With DFT-PBEsol, we obtain for TaVSe$_{5}$ (I4mm, No. 107) a density of states N(E) averaged over approximately E$_{F}$ ± 0.2 eV of 0.660 states/eV per atom, a spin polarization ratio near the Fermi energy of 4.72 % and a largest on-site spin moment of 0.171 Bohr magnetons. Calculations on ordered Sc$_{0.5}$Ga$_{0.5}$N (P4/mmm, No. 123) (-0.5% (100) biaxial strain) with DFT-PBE yield a cell length c of 4.421 Å, a density of 5.538 g/cm3, a ⟨d$_{NN}$⟩ of 2.200 Å, a shortest bond length from N to its first coordination sphere of 2.200 Å, a distance from N to its farthest first-shell neighbor of 2.210 Å and a perpendicular strain ε$_{⊥}$ along the (100) normal of 0.238 %. With DFT-r2SCAN, we obtain for Al$_{2}$NP (R3m, No. 160) (uniaxial [1$\bar{1}$00] strain of +1%, laterally clamped) a softest optical mode frequency at q = 0 (negative if unstable) of 162.2 cm^-1. With DFT-PBEsol, we obtain for Au2MnSn (Fm-3m) a formation enthalpy of 0.00 eV per atom. With DFT-PBEsol, we obtain for PbMgSe$_{2}$ (P3m1, No. 156) a density of 5.111 g/cm3, a ⟨d$_{NN}$⟩ of 2.662 Å, a unit cell dimension a of 4.271 Å, a cell length c of 8.008 Å and an average distance from the Mg site to its 4 nearest neighbors of 2.592 Å. Calculations on Hf$_{2}$Ti$_{2}$VN$_{5}$ (I4mm, No. 107) with DFT-PBEsol yield a density of states N(E) averaged over approximately E$_{F}$ ± 0.2 eV of 0.469 states/eV per atom. Calculations on a sheet of HfS$_{2}$ (lattice parameters set to PtS$_{2}$ values) with DFT-PBE yield a ⟨d$_{NN}$⟩ of 2.539 Å, an out-of-plane distance between the outermost atoms of 2.960 Å and an average distance from the Hf site to its 6 nearest neighbors of 2.539 Å. With rev-vdW-DF2, we obtain for ordered Sn$_{0.5}$Ge$_{0.5}$Se (Pmn2$_{1}$, No. 31) (+1.6% (010) biaxial strain) a distance from Ge to its farthest first-shell neighbor of 2.652 Å and a perpendicular strain ε$_{⊥}$ along the (010) normal of -0.750 %. With PET-OMAD-S+D3(BJ) (machine-learned potential), we obtain for elpasolite Cs2LiYCl6 (Fm-3m) (remark: without LO-TO splitting) an ω$_{max}$(Γ) of 296 cm^-1. Calculations on Al2PSb (R3m) (-0.5% biaxial strain in the (10-10) plane) with DFT-PBEsol yield a cell length c of 20.14 Å, a density of 3.507 g/cm3, a ⟨d$_{NN}$⟩ of 2.443 Å, a shortest bond length from Sb to its first coordination sphere of 2.585 Å, a distance from Sb to its farthest first-shell neighbor of 2.648 Å and a perpendicular strain ε$_{⊥}$ along the (10$\bar{1}$0) normal of 0.350 %. With PBE+D3(BJ)-ATM, we obtain for argutite (GeO$_{2}$) (+0.5% (001) biaxial strain) a softest optical mode frequency at q = 0 (negative if unstable) of 147.9 cm^-1, an average high-frequency dielectric constant of 4.542 and an isotropically averaged refractive index n(λ → ∞) of 2.131. When unstrained GeO2 (P42/mnm) is measured, the electronic permittivity is 4.1 (in the basal plane). When unstrained GeO2 (tetragonal, rutile, P42/mnm) is measured, the refractive index is 2.05. Calculations on Ta3Nb5N8 (Imm2) (+2.4% uniaxial strain along [001]) with PET-OMAD-S (machine-learned potential) yield a cell volume per atom of 10.6 Å^3/atom. With MACE-MPA-0 (machine-learned potential), we obtain for wurtzite GaAs (P6$_{3}$mc, No. 186) (-3% (0001) biaxial strain) (remark: without LO-TO splitting) an ω$_{max}$(Γ) of 261 cm^-1. Experiment gives GaAs (P63mc) a highest zone-centre phonon of 267 cm⁻¹ (nanostructure, Raman scattering at room temperature). Calculations on Bi3AsSeTe5 (Cm) (on the lattice of Bi3SbSeTe5) with PBE+D3 yield a calculated VBM–CBM gap of 0.49 eV. Calculations on La$_{2}$Pt$_{3}$Pd$_{3}$ (P$\bar{4}$m2, No. 115) (-1% (100) biaxial strain) with DFT (LDA) yield a cell volume per atom of 17.5 Å^3/atom. With DFT-PBEsol, we obtain for Ru$_{2}$N (R$\bar{3}$m, No. 166) (shear strain of +3.6% between the [0001] and [1$\bar{1}$00] directions) a calculated VBM–CBM gap of 0.00 eV. With optB88-vdW, we obtain for LiCuIBr (P3m1, No. 156) a shear modulus (VRH average) of 7.88 GPa, a VRH-averaged elastic modulus E of 21.50 GPa, an elastic stiffness coefficient c$_{11}$ of 41.54 GPa, an elastic stiffness coefficient c$_{12}$ of 25.09 GPa and an elastic stiffness coefficient c$_{13}$ of 17.70 GPa. Calculations on InSc$_{2}$N$_{3}$ (P$\bar{3}$m1, No. 164) with HSEsol yield a calculated min. direct gap of 3.313 eV. Calculations on KLaSn$_{2}$O$_{6}$ (P4/mmm, No. 123) (shear strain of +6.75% between the [110] and [001] directions) with DFT-PBEsol yield a ⟨d$_{NN}$⟩ of 2.177 Å, a shortest bond length from Sn to its first coordination sphere of 2.010 Å and a distance from Sn to its farthest first-shell neighbor of 2.072 Å. Calculations on Ta$_{2}$O$_{5}$ (Cm, No. 8) (+1.5% [001] uniaxial strain) with DFT-PBE yield a calculated VBM–CBM gap of 3.01 eV. Experiment gives unstrained Ta2O5 (phase not stated) a band gap of 4.0 eV. With DFT-r2SCAN, we obtain for ordered MgSi$_{0.75}$Ge$_{0.25}$N$_{2}$ (P1, No. 1) a density of 3.501 g/cm3, a ⟨d$_{NN}$⟩ of 1.829 Å, a unit cell dimension a of 5.027 Å, a length of lattice vector b of 5.325 Å, a cell length c of 6.488 Å and an average distance from the Mg site to its 4 nearest neighbors of 2.087 Å. With GFN1-xTB (tight binding), we obtain for ordered Ga$_{1.5}$Al$_{0.5}$O$_{3}$ (R3, No. 146) (-3% (0001) biaxial strain) a cell volume per atom of 9.9 Å^3/atom. With DFT-PBE, we obtain for Er$_{4}$Ni$_{7}$Ge$_{6}$ (Im$\bar{3}$m, No. 229) a formation enthalpy of -0.66 eV per atom. With DFT-PBE, we obtain for a sheet of LuNbSe4 a unit cell dimension a of 3.706 Å, a length of lattice vector b of 6.632 Å, a ⟨d$_{NN}$⟩ of 2.637 Å, an out-of-plane distance between the outermost atoms of 3.218 Å, a shortest bond length from Se to its first coordination sphere of 2.593 Å and a distance from Se to its farthest first-shell neighbor of 2.791 Å.